DFT results

CdInAlO4 [Imma]; HSE06@PBE; calculated band gap 2.86 eV
SnWO5 [I4mm]; PET-OMat-S (machine-learned potential); volume per atom 19.3 Å³/atom
Ga₃SbPAs [P3m1, #156]; PET-OMAD-S+D3(BJ) (machine-learned potential); bulk modulus B 66 GPa
InSbSe₃, freestanding sheet, same cell size and shape as BiSbSe₃; PBEsol (remark: doubtful); electron affinity (EA) 4.84 eV
Ga₃In₄As₇ [R3m, #160], R3m configuration, 43% heteroatomic pairs; SevenNet-l3i5 (machine-learned potential); formation enthalpy -0.26 eV/atom
WVCO [R3m, #160]; PBE; crystal density 10.25 g/cm3; mean distance to the closest neighbouring atom 2.074 Å; lattice parameter along the a axis 3.080 Å; c-axis lattice parameter 15.54 Å; average distance from the O site to its 6 nearest neighbors 2.385 Å
CuPt-ordered Ga₂PAs; PBEsol; bulk modulus B 77 GPa
TiTaS₂Te₂ [P6̄m2, #187]; PBE+D3(BJ); density of states N(E) averaged over approximately E_F ± 0.2 eV 0.836 states/eV per atom
titanium dioxide-II [Pbcn, #60], (010) in-plane biaxial strain of +3%; Buckingham (force field); volume per atom 10.4 Å³/atom; vs experiment: unstrained TiO2 (P42/mnm): volume = 10.41 Å³/atom (diffraction)
AgCo [R3̄m, #166]; WC (remark: doubtful: it includes the strain energy of another functional's geometry); energy difference ΔE with respect to the Cmmm phase -54.32 meV/atom
MgTe [P63mc]; LAK; calculated band gap 3.25 eV; vs experiment: MgTe (phase not stated): band gap = 3.5 eV (approximate value)
3R-tungsten disulfide, at 0.5 GPa; rev-vdW-DF2; volume per atom 17.8 Å³/atom; vs experiment: WS2 (R3m) at ambient pressure: volume = 17.74 Å³/atom (diffraction)
NiCrBAs [Pm, #6], at 6 GPa; PBE; density of states N(E) averaged over approximately E_F ± 0.2 eV 0.621 states/eV per atom
LiInSe [P4/mmm, #123]; MACE-MPA-0 (machine-learned potential); minimum optical phonon frequency ω_min at the Γ point (imaginary modes negative) -41.22 cm-1
cesium thallium trichloride [Fm3̄m, #225], +2% uniaxial strain parallel to [110]; PBEsol; strain-induced change in total energy 0.279 meV/atom; axial stress under uniaxial loading (tensile positive) 0.163 GPa
Sn2CGe [R3m]; optB88-vdW; density of states N(E) averaged over approximately E_F ± 0.2 eV 0.187 states/eV per atom; average Fermi velocity 4.450 10⁵ m/s
Ga3AlAs4 [P3m1], -0.75% uniaxial strain along [0001]; MACE-MPA-0+D3(BJ) (machine-learned potential); minimum optical phonon frequency ω_min at the Γ point (imaginary modes negative) 50.03 cm-1
AgNi₂Mn₃P₃ [Amm2, #38], (001) in-plane biaxial strain of +0.8%; MACE-MPA-0 (machine-learned potential); strain-induced change in total energy 0.843 meV/atom; average in-plane normal stress (+ tensile, − compressive) 1.294 GPa
PbTiSr₂O₆ [Fm3̄m, #225]; SevenNet-l3i5 (machine-learned potential); formation enthalpy -2.37 eV/atom
ferroelectric LiNbO3 [R3c], -1.2% biaxial strain in the (11-20) plane; PBE; volume per atom 10.7 Å³/atom; vs experiment: unstrained LiNbO3 (R3c): volume = 10.61 Å³/atom (293 K, diffraction)
hafnium silicate [C2, #5]; SevenNet-l3i5 (machine-learned potential); volume per atom 20.5 Å³/atom; vs experiment: HfSiO4 (I41/amd): volume = 10.73 Å³/atom (diffraction)
Sn₂Zr₃Ba₃C₂ [P4̄m2, #115]; RPBE; volume per atom 27.0 Å³/atom
lead bromide iodide [P4/nmm, #129]; HSE06@PBE; calculated band gap 2.21 eV
PdP2 [C2/c]; PBE; crystal density 5.450 g/cm3; mean distance to the closest neighbouring atom 2.269 Å; lattice parameter along the a axis 6.936 Å; b lattice parameter 5.889 Å; c-axis lattice parameter 5.909 Å; β (conventional cell) 121.8 °; vs experiment: density = 5.631 g/cm³ (monoclinic, single crystal, X-ray density, single-crystal X-ray diffraction)